DFT results

- TaPt3 (space group P21/m): r2SCAN+rVV10 total magnetic moment per atom 0.00 μB per atom
- scandium oxyiodide (ScOI) (space group P4/nmm, tetragonal): r2SCAN+rVV10 total magnetic moment per atom 0.00 μB per atom
- Sr2C7P (space group P-1): r2SCAN+rVV10 enthalpy of formation -0.39 eV/atom
- ordered Hg₀.₂₅Zn₀.₇₅O (space group I4̄m2, tetragonal): HSE06 calculated bandgap 2.32 eV
- IrLaC (space group P4₂/mmc, tetragonal): PBEsol resistivity of a square wire of width 8 nm at room temperature 14.9 μΩ-cm
- K3Ta(O2)4 (space group I-42m): r2SCAN total magnetic moment per atom 0.00 μB per atom
- La5Ru2 (space group C2/c): r2SCAN V/N 30.1 A^3/atom
- AlW₂Sc₂C₂N (space group P6₃/mmc, hexagonal): r2SCAN current spin polarization (I_maj − I_min)/(I_maj + I_min) 0.0 %, minimum plasma energy ħω_p over all directions 1.26 eV, plasma frequency maximized over polarization directions 1.88 eV, ρλ figure of merit 39.3 10⁻¹⁶ Ω m², ρλ along the best axis 32.0 10⁻¹⁶ Ω m², ρλ along the worst axis 72.0 10⁻¹⁶ Ω m²
- ZrMo3 (space group Pm-3n): r2SCAN+rVV10 total magnetic moment per atom 0.00 μB per atom
- Ta₂RbO₂Cl₄ (space group Pmm2, orthorhombic): r2SCAN+rVV10, for the best-conducting or the mean polarisation photon energy for an interband contribution of 1 to the imaginary permittivity (light polarized along the best-conducting direction or polarization-averaged) 4.50 eV, first plasmon energy E_p (best-conducting or mean polarisation) 2.04 eV
- Be₂Ir₂Lu (space group I4/mmm, tetragonal): PBEsol density 13.38 g/cm³, electronic DOS g(E_F) 0.36 per eV per atom
- sodium tellurate(IV) (Na₂TeO₃) (space group P2₁/c, monoclinic): rev-vdW-DF2 V/N 14.4 A^3/atom [measured: volume = 14.67 Å³/atom (diffraction)]
- LaGaF6 (space group R-3), no spin: r2SCAN+U calculated minimum direct band gap 6.30 eV
- 2H-NbLiS₂ (space group P6₃/mmc, hexagonal): HSE06 with spin-orbit coupling minimum direct gap minus fundamental gap from HSE06 with spin-orbit coupling 0.74 eV, SOC-induced band gap narrowing (HSE06) 0.00 eV
- Cu₂CaGe₂ (space group I4/mmm, tetragonal): PBEsol resistivity of a square wire of width 8 nm at room temperature 15.7 μΩ-cm
- Sn₂RaP₂ (space group P4₂mc, tetragonal): r2SCAN total magnetic moment per atom 0.00 μB per atom